Compound  Space group  Case  Functional  Cell volume per atom [Å³ per atom]  experimental value
ordered Ba<sub>0.5</sub>Sr<sub>0.5</sub>Al<sub>2</sub>S<sub>2</sub>Se<sub>2</sub>  C222  -  HSE06  26.5  -
Sc<sub>4</sub>PtCu<sub>2</sub>Ga  R-3m  -  HSE12s  17.9  -
In2Al2As3Sb  Fmm2  -  SevenNet-0 (machine-learned potential)  28.0  -
MgZn3Te4  P-43m  -  PBEsol  29.2  -
cristobalite-type PNO  I2<sub>1</sub>2<sub>1</sub>2<sub>1</sub>  -  HSE06  12.7  -
YbScRh<sub>2</sub>Te<sub>2</sub>  P-4m2  (001) biaxial strain, ε = -1%  PET-OMat-S (machine-learned potential)  21.5  -
alpha-PbO2-type SnO<sub>2</sub>  -  -  SevenNet-l3i5 (machine-learned potential)  12.4  SnO2 (P42/mnm): volume = 11.91 Å³/atom (diffraction)
L12 Fe<sub>3</sub>Pt  Pm-3m  -  OFR2  12.6  volume = 12.97 Å³/atom (diffraction)